Calculated properties

HSEsol gives La1 Li1 O1 S1 (space group P4/nmm, #129) a theoretical direct gap E_g,dir of 4.072 eV.

EAM (force field) gives WMoAl10 (space group P312) a bulk modulus B_0 of 69 GPa.

MACE-MPA-0 (machine-learned potential) gives Al1 Au1 Nb1 (space group P-6m2, #187) (on the lattice of HfAuAl) a lowest zone-center optical phonon frequency (negative if imaginary) of 62.95 cm-1.

PET-MAD-S 1.6+D3(BJ) (machine-learned potential) gives F5 P1 (space group P63/mmc, #194) a lowest zone-center optical phonon frequency (negative if imaginary) of 55.88 cm-1.

DFT (r2SCAN) gives alpha′-Ag3In (space group Pm-3m) (+2.25% shear strain between [001] and [110]) (remark: without LO-TO splitting) a highest Γ-point phonon frequency of 149 cm-1.

DFT (PBEsol) predicts that AgF (space group P63/mmc) (+2.4% biaxial strain in the (0001) plane) has a lowest zone-center optical phonon frequency (negative if imaginary) of 50.33 cm-1.

r²SCAN+D3(BJ) gives Cl6 Mo1 (space group P-31m, #162) (at 1.5 GPa) a V/N of 22.9 Å^3/atom.

DFT (PBEsol) predicts that PtCu3 (space group Pm-3m) (+2% uniaxial strain along [110]) has a near-Fermi-level density of states (DOS, window half-width ≈ 0.2 eV) of 0.481 states/eV per atom, an average v_F of 5.594 10⁵ m/s, a strain energy of 2.458 meV/atom and a stress along the uniaxial loading direction (positive for tension) of 3.141 GPa.

Experimentally, unstrained Al1 Ti3 (P63/mmc) has a resistivity of 210 μΩ cm and a resistivity of 118 μΩ cm (295 K). DFT (r2SCAN) predicts that Al1 Ti3 (space group I4/mmm, #139) (on the lattice of Ti3In) has a phonon-limited basal-plane resistivity at 300 K of 43.73 micro-ohm cm, a c-axis resistivity due to electron-phonon scattering at 300 K of 118.0 micro-ohm cm, an electron-phonon coupling constant λ of 0.442 and a conduction-electron mean free path at 300 K of 3.071 nm.

DFT (PBEsol) predicts that Ag4 Sb1 Sn1 (space group P4/mmm, #123) (remark: without LO-TO splitting) has a highest Γ-point phonon frequency of 148 cm-1.

AM05 gives Zr2Cu2Si2AsP (space group P4mm) a near-Fermi-level density of states (DOS, window half-width ≈ 0.2 eV) of 0.175 states/eV per atom.

DFT (LDA) gives Cs1 Ge1 I6 Sb1 (space group P312, #149) (at 3 GPa) (remark: without LO-TO splitting) a highest Γ-point phonon frequency of 185 cm-1.

r²SCAN+D3(BJ) predicts that Cd3ZnSTe3 (space group R3m) has a theoretical direct gap E_g,dir of 0.749 eV.

PBEsol+D3(BJ) predicts that CsRbZn2Bi2 (space group P-3m1) has a formation enthalpy of -0.23 eV/atom.

When In2O3 (Ia-3) is measured, the volume is 12.94 Å³/atom (diffraction). DFT (r2SCAN) predicts that cubic In2O3 has a V/N of 13.1 Å^3/atom.

rVV10 predicts that AuPSeS (space group P1) has a V/N of 23.7 Å^3/atom.

As measured, unstrained ZnSnO3 (R-3) has an optical gap of 3.7 eV (at an unstated temperature, by optical absorption). DD-r²SCANH gives ilmenite ZnSnO3 (+3% biaxial strain in the (0001) plane) a theoretical direct gap E_g,dir of 3.988 eV.

hybrid DFT (HSE06) predicts that In1 Nb1 Sn1 (space group Cmcm, #63) has a theoretical band-gap energy of 0.00 eV.

SevenNet-0 (machine-learned potential) predicts that Ca4La3YZn4 (space group Cm) has a bulk modulus B_0 of 33 GPa.

MGGAC predicts that ordered Sc0.5Al0.5N (space group P4/mmm, #123) (+2.4% biaxial strain in the (001) plane) has a theoretical band-gap energy of 1.44 eV.

DFT (PBEsol) predicts that Hf1 Se12 Sn5 (space group C2, #5) has a mass per unit volume of 4.803 g/cm^3, a mean nearest-neighbour (NN) spacing of 2.535 Å, a cell parameter a of 13.11 Å, a lattice parameter b of 7.402 Å, a cell length c of 13.61 Å and a conventional unit cell angle β of 115.8 deg.

rMS-RPBEl predicts that Au2 Sc1 Ti1 (space group Pmma, #51) has a net magnetic moment μ of 0.17 Bohr magnetons per atom.

DFT (r2SCAN) gives Ge1 Hf3 Sn2 (space group P3m1, #156) (on the lattice of Pb3GeSn2) (remark: doubtful: a control may not isolate what it is meant to, or may not be quite as described; without LO-TO splitting) a highest Γ-point phonon frequency of 198 cm-1.

DFT (PBEsol) gives V3 W1 (space group P4/mmm, #123) a theoretical band-gap energy of 0.00 eV.